First-principles data

| Crystal | Symmetry | System | Theory | Remark | Result | lab value |
|---|---|---|---|---|---|---|
| rhombohedral ordered GaP0.25As0.75 | R3m, #160 | - | DFT (PBE) | - | a 4.021 Å; lattice parameter c 39.39 Å; density 4.827 g cm⁻³; avg. NN distance r_NN 2.446 Å; shortest center-to-vertex distance in the As coordination polyhedron 2.471 Å; longest center-to-vertex distance in the As coordination polyhedron 2.489 Å | - |
| NbTe2 | - | nanosheet | r2SCAN meta-GGA | - | electron work function 5.17 eV | - |
| 4H-SiC | P63mc | started as P63mc (form 2) | DFT (PBEsol) | - | relative energy vs. the P3m1 polymorph -0.30 meV atom⁻¹ | - |
| monoclinic RbK5I6 | C2/m, #12 | - | DFT (PBEsol) | - | density 3.300 g cm⁻³; avg. NN distance r_NN 3.486 Å; a 8.629 Å; unit cell dimension b 14.95 Å; lattice parameter c 8.628 Å; cell angle beta (conventional cell) 109.5 deg | - |
| B2 CoAl | - | biaxially strained by +2% in the (001) plane, cell otherwise fixed | DFT (PBE) | - | density of states N(E) averaged over approximately E_F ± 0.2 eV 0.477 states/eV per atom; ⟨v_F⟩ 2.694 10⁵ m/s; E_strained − E_unstrained 11.32 meV atom⁻¹; average in-plane stress (tensile positive) 7.535 GPa | - |
| tetragonal RbAu4In2 | I4/mcm, #140 | +1.6% [001] uniaxial strain | r2SCAN meta-GGA | - | average Poisson strain -0.850 % | - |
| chalcopyrite AgGaS2 | - | - | r2SCAN meta-GGA | - | density 4.670 g cm⁻³; avg. NN distance r_NN 2.353 Å; a 5.749 Å; lattice parameter c 10.40 Å; shortest interatomic distance involving Ag 2.552 Å | density = 4.72 g/cm³ (chalcopyrite, X-ray), a = 5.755 Å |
| Sb4S3Te3 | C2/m | -1.5% biaxial strain in the (100) plane | PBE+D3(BJ) | - | a 20.42 Å; unit cell dimension b 4.011 Å; lattice parameter c 6.802 Å; density 5.774 g cm⁻³; avg. NN distance r_NN 2.757 Å; shortest center-to-vertex distance in the Sb coordination polyhedron 2.587 Å | - |
| B20 CoSi | P213 | - | vdW-DF | without LO-TO splitting | highest optical phonon frequency at Γ 404 1/cm | highest zone-centre phonon = 423.4 cm⁻¹ (B20 cubic, single crystal, 40 K, inelastic neutron scattering) |
| alpha-cristobalite SiO2 | P41212 | +1% uniaxial strain along [001] | non-SCC DFTB (tight binding) | without LO-TO splitting | highest optical phonon frequency at Γ 1183 1/cm | unstrained SiO2 (P41212): highest zone-centre phonon = 1196 cm⁻¹ (powder, infrared spectroscopy) |
| wurtzite ZnTe | P63mc | - | PET-OMat-S+D3(BJ) (machine-learned potential) | without LO-TO splitting | highest optical phonon frequency at Γ 185 1/cm | ZnTe (zinc blende, F-43m): highest zone-centre phonon = 177 cm⁻¹ (single crystal, 300 K, off-resonance Raman) |
| SrBa2F6 | P-3m1 | - | DFT (PBE) | without LO-TO splitting | highest optical phonon frequency at Γ 318 1/cm | - |
| PbTiBr6 | - | sheet, +3.2% uniaxial strain along a shortest lattice vector, other dimensions held | DFT-LDA | - | hole conductivity effective mass (directional harmonic mean) 1.064 m_e; E_strained − E_unstrained 1.299 meV atom⁻¹; σ_2D (uniaxial, tensile positive) 0.322 N/m | - |
| wurtzite AlAs | P6_3mc, #186 | +0.75% [1-100] uniaxial strain | DFT-LDA | - | average Poisson strain -0.188 % | - |
| orthorhombic ordered Ge0.125Si0.875 | Cmm2, #35 | under 4.5 GPa | Tersoff (force field) | - | average volume per atom 20.6 Å³/atom | - |
| tetragonal ordered TiGe0.5Si0.5 | P4/mmm, #123 | under 8 GPa | DFT (PBE) | - | density of states N(E) averaged over approximately E_F ± 0.2 eV 0.581 states/eV per atom | - |
| trigonal MoSi3C4 | P3m1, #156 | - | optB88-vdW | - | density of states N(E) averaged over approximately E_F ± 0.2 eV 0.257 states/eV per atom | - |
| Ga2SeS | P-6m2 | P-6m2 order with 0% unlike pairs | PBE+D4 | doubtful: it includes the strain energy of another functional's geometry | total energy minus that of the P-6m2 configuration in which 33% of pairs are unlike -0.481 meV atom⁻¹ | - |
| trigonal Pb3MgNb2O9 | P-3m1, #164 | - | DFT (PBE) | - | min. optical phonon freq. at Γ (imag. as negative) -100.5 1/cm | - |
| rhombohedral TlGaSeTe | R3m, #160 | - | DFT-LDA | - | VRH shear modulus G 17.23 GPa; Hill Young's modulus E_H 43.63 GPa; elastic modulus C11 70.18 GPa; elastic modulus C12 22.49 GPa; elastic modulus C13 16.44 GPa; elastic modulus C33 40.37 GPa | - |
| monoclinic SnSi5C6 | Cm, #8 | - | DFT (PBE) | - | v_L (polycrystal) 10.06 km s⁻¹; v_t (polycrystal) 6.311 km s⁻¹; Debye temperature from elastic wave velocities 920.9 K | - |
| MnCoPtNi5 | Immm | - | DFT (PBEsol) | - | average volume per atom 11.3 Å³/atom | - |
| cubic FeIn2S4 | Fd-3m, #227 | spin-unpolarized | r2SCAN meta-GGA | doubtful: it includes the strain energy of another functional's geometry | energy difference E − E(FM start) 1985 meV per Fe atom | - |
| WVN2 | P63/mmc | +1.2% uniaxial strain along [11-20] | DFT (PBE) | - | average volume per atom 9.5 Å³/atom | - |